Benchmark for U3Co7B2 (P63/mmc)

Volume. Calculations give 12.26 Å³/atom with r2SCAN meta-GGA. Experiment gives 12.48 Å³/atom (diffraction).

Density. Calculations give 12.96 g/cm³ with r2SCAN meta-GGA. Experiment gives 12.73 g/cm³ (Dy3Ni7B2 type, X-ray diffraction).